{"compound": "ferroelectric orthorhombic hafnium oxide", "system": "(1 0 0)-oriented surface, 5.2 Å thick film", "method": "RPBE", "ionization energy [eV]": 7.24}
{"compound": "NbOBrI", "space_group": "C2", "system": "sheet, 2 layers", "method": "r2SCAN+rVV10", "ionization energy [eV]": 5.61}
{"compound": "zinc-blende gallium phosphide", "space_group": "F-43m, no. 216", "system": "(1 1 0)-oriented surface, 3.9 Å thick film", "method": "PBE+D3(BJ)", "ionization energy [eV]": 5.49, "experiment": "ionisation energy 6.01 eV ((110) face)"}
{"compound": "scandium tantalate", "space_group": "P-1, no. 2", "system": "(0 1 0)-oriented surface, 5.1 Å thick film", "method": "revTPSS", "ionization energy [eV]": 3.75}
{"compound": "β-zirconium nitride chloride", "system": "sheet, 1L", "method": "optB88-vdW", "ionization energy [eV]": 7.02}
{"compound": "lithium hydride", "space_group": "Fm-3m, no. 225", "system": "(1 1 0)-oriented surface, 5.7 Å thick film", "method": "r2SCAN", "ionization energy [eV]": 4.73}
{"compound": "Janus PtSSe", "system": "sheet, 1L", "method": "r2SCAN", "remark": "doubtful", "ionization energy [eV]": 6.64}
{"compound": "rutile GeO2", "space_group": "P42/mnm", "system": "(110) surface, 9.4 Å film", "method": "HSE06@PBE", "ionization energy [eV]": 9.01}
{"compound": "monoclinic zinc tungstate", "system": "(0 0 1)-oriented surface, 7.5 Å thick film", "method": "PBE", "ionization energy [eV]": 7.54}
{"compound": "ordered AlP0.75As0.25", "space_group": "Cm, no. 8", "system": "(0 1 0)-oriented surface, 9.8 Å thick film", "method": "PBE", "ionization energy [eV]": 5.59}
{"compound": "GeP", "space_group": "C2/m", "system": "sheet, 2 layers", "method": "PBEsol", "ionization energy [eV]": 4.92}
{"compound": "orthorhombic Bi2Se3", "space_group": "Pnma", "system": "(100) surface, 17.5 Å film", "method": "HSE06@PBE", "ionization energy [eV]": 5.72}